lithium yttrium bismuth sulfide Li$_{2}$YBiS$_{4}$ [#10]
functional: r²SCAN shifted to the HSE06 gap
E$_{onset}$ (direct absorption, α = 1/μm): 3.14 eV
calculated absorption onset relative to the band gap: 0.50 eV
E$_{onset}$ (direct absorption, α = 10/μm): 3.65 eV
α$_{direct}$ at λ = 589 nm: 0.00 per μm
ideal solar cell efficiency for a 0.5 μm thick absorber with direct absorption only: 2.9 %

tetragonal As$_{2}$BaNi$_{2}$ [#139]
functional: r2SCAN meta-GGA
plasma frequency: 4.57 eV
rms Fermi velocity ⟨v_F²⟩^(1/2): 4.79 ×10⁵ m/s
figure of merit ρ$_{0λ}$: 11.6 ×10⁻¹⁶ Ω m²
minimum plasma frequency: 2.73 eV
largest principal plasma frequency: 5.25 eV
ρλ along the most favorable axis: 8.92 ×10⁻¹⁶ Ω m²
lab value: plasma energy = 4.33 eV (single crystal, in the basal plane, 300 K, reflectance)

intermetallic Ti$_{2}$Ni$_{9}$Pt [#123]
functional: r2SCAN meta-GGA
elastic tensor component C$_{11}$: 283 GPa
elastic tensor component C$_{12}$: 192 GPa
elastic tensor component C$_{13}$: 173 GPa
elastic tensor component C$_{33}$: 301 GPa
elastic tensor component C$_{44}$: 124 GPa
elastic tensor component C$_{66}$: 140 GPa

intermetallic Ca$_{12}$Cu$_{6}$In [#204]
functional: r2SCAN meta-GGA
C$_{abs}$/V of a small sphere in water (400–700 nm): 39 μm²/μm³
C$_{abs}$/V of a small sphere in water (700–1350 nm): 7.2 μm²/μm³